1. trigonal Rh₇Pt₂(0001) surface in P3̄1m, #162, film thickness 13.2 Å: r²SCAN mean distance to the nearest neighbour 2.680 Å, distance between the film's outermost nuclei 11.01 Å, shortest distance between two atoms 2.667 Å
2. rhombohedral Lu₃AlO₆ in R3̄, #148, neutral lutetium interstitial, 40-atom host supercell, chemical potentials taken from the elemental phases: MACE-MPA-0 (machine-learned potential) formation energy 3.2 eV
3. Sn3Ge13 in Cm: r2SCAN+SOC density of states within about 0.4 eV of the Fermi level 0.098 states/eV per atom
4. tetragonal RhSn₂(101) surface in I4/mcm, #140, film thickness 8.5 Å: r²SCAN mean distance to the nearest neighbour 2.692 Å, distance between the film's outermost nuclei 7.034 Å, shortest distance between two atoms 2.629 Å
5. L12 CrPt₃, rhodium at the chromium position, 1 out of 8: OFR2 (remark: doubtful) density of states within about 0.4 eV of the Fermi level 1.213 states/eV per atom, spin polarisation near the Fermi level 41.56 %, net spin moment of the cell 17.89 μB, largest spin moment on one atom 2.952 μB
6. η-Ti₃N₂(112̄0) surface, film thickness 8.9 Å: HSE density of states within about 0.2 eV of the Fermi level 0.363 states/eV per atom
7. SrCuO2 in Cmcm, (100) surface, 7.2 Å film: HSE calculated band gap 0.0 eV; vs measured: SrCuO2 (Cmcm): optical gap 1.42 eV (roughly, for light polarised along the Cu–O chains, at 300 K, by optical absorption and photoreflectance, on a single crystal)
8. tetragonal NbAuAl in I4mm, #107: PBEsol+DMFT calculated band gap 0.0 eV